Calculated properties

tetragonal SrCuGe3 (I4mm, #107) was studied in DFT-PBEsol, where its bulk modulus equals 73 GPa.
Within PET-OMat-S (machine-learned potential), D022 WNi3 is found to have a volume of 12 Å³/atom.
Rh10SnPb (C2/m) (-2% uniaxial strain along [100]) was studied in PET-OMat-S (machine-learned potential) (remark: without LO-TO splitting), where its highest zone-center phonon frequency equals 219 cm-1.
Within GAM, Ag4TiTe4 (I-42m) is found to have a bulk modulus of 22 GPa.
Within hybrid DFT (HSE06), tetragonal Mg4Ag3Ga (P4/mmm, #123) is found to have a volume of 19 Å³/atom.
Within PBEsol+DMFT, tetragonal FeCo2In4 (I4/mmm, #139) is found to have a largest lasting moment of a d shell in the paramagnet of 0.955 μB, a largest instantaneous moment of a d shell of 1.973 μB and a mass enhancement of the quasiparticles of 1.914.
Within DFT-PBEsol, rhombohedral SrCaNBr (R-3m, #166) is found to have a volume of 22 Å³/atom.
tetragonal MgLa2InN (P4/mmm, #123) was studied in AM05, where its formation energy equals -0.8 eV/atom.
Within r2SCAN-L, hexagonal HfTiCSb (P-6m2, #187) is found to have a density of states within about 0.2 eV of the Fermi level of 0.574 states/eV per atom.
Within MEAM (force field), L12 VPd3 (biaxial ε_∥ = +2.4%, (111) plane) (remark: not the ground state) is found to have a volume of 15 Å³/atom. In the lab, unstrained VPd3 (I4/mmm) shows a volume of 14.34 Å³/atom (diffraction).
monoclinic K2TeSe3 (Cc, #9) was studied in DFT-PBEsol, where its bulk modulus equals 14 GPa.
Within MEAM (force field), rhombohedral PtNi (R-3m, #166) (biaxial ε_∥ = +1%, (11-20) plane) is found to have a lowest optical phonon at the zone centre (negative if imaginary) of 131.9 cm⁻¹.
Within DFT (r2SCAN), orthorhombic Cr2InGaO8 (Imm2, #44) (same cell size and shape as Mo2InGaO8) is found to have a calculated band gap of 0.0 eV.
orthorhombic YSF (Pnma, #62) (biaxial ε_∥ = -2%, (001) plane) was studied in PET-MAD-S 1.6 (machine-learned potential), where its volume equals 20 Å³/atom. Experimentally, unstrained YSF (P63/mmc) has a volume of 19.75 Å³/atom (diffraction).
Within hybrid DFT (HSE06), tetragonal LaYAuZn (P4mm, #99) is found to have an elastic constant C13 of 46.51 GPa, an elastic constant C33 of 93.73 GPa, an elastic constant C44 of 27.62 GPa, a Poisson's ratio (Hill average) of 0.304, a longitudinal speed of sound in a polycrystal of 3.526 km/s and a transverse speed of sound in a polycrystal of 1.871 km/s.
Within PET-OMAD-S (machine-learned potential), monoclinic Ba2SrMg2As4 (C2/m, #12) (remark: without LO-TO splitting) is found to have a highest zone-center phonon frequency of 268 cm-1.
rhombohedral ScAs3S6 (R3m, #160) was studied in HSE06+D3(BJ), where its calculated band gap equals 1.4 eV.
kesterite-type Cu2ZnSnSe4 (+4.5% shear deformation between [110] and [001]) was studied in DFT (r2SCAN) (remark: without LO-TO splitting), where its highest zone-center phonon frequency equals 228 cm-1. Experimentally, unstrained Cu2ZnSnSe4 (I-4) has a highest zone-centre phonon of 236 cm⁻¹ (powder, Raman).
Within Hartree-Fock+SOC, tetragonal KRb3Sr4Bi3As (I4mm, #107) is found to have a highest zone-centre vibration of the computed cell of 148.3 cm⁻¹ and an energy of mixing from KRb3Sr4Bi4 and KRb3Sr4As4 in the I4mm structure of 9.181 meV/atom.
monoclinic MoO2Br2 (Cc, #9) was studied in r2SCAN+rVV10 (remark: without LO-TO splitting), where its highest zone-center phonon frequency equals 943 cm-1.
Within DFT-PBEsol, IrCuZnGa (I-4m2) (remark: without LO-TO splitting) is found to have a highest zone-center phonon frequency of 214 cm-1.
tetragonal ZrCoNiSi2 (I-4m2, #119) (ε_[001] = -1%, uniaxial) was studied in DFT (r2SCAN), where its mean transverse strain equals 0.343 %.
Within DFT (r2SCAN), monoclinic Sr5SeS3Te (Cm, #8) is found to have a lattice constant a of 13.89 Å, a lattice constant b of 6.260 Å, a lattice constant c of 9.833 Å, a density of 4.064 g/cm³, a mean distance to the nearest neighbour of 3.015 Å and a β of the conventional cell of 134.9 °.
Within MACE-MPA-0 (machine-learned potential), tetragonal CdZn2STe2 (I-4m2, #119) is found to have a bulk modulus of 45 GPa.